Calculated properties

BEEF-vdW run on Mg1 Ni2 (Pnma, no. 62) finished: formation enthalpy = -0.10 eV/atom; vs measured: Mg1 Ni2 (P63/mmc): formation enthalpy -53.09 kJ/mol (calorimetry)
DFT (PBEsol) run on FeNiAg2 (P4mm) finished: formation enthalpy = 0.17 eV/atom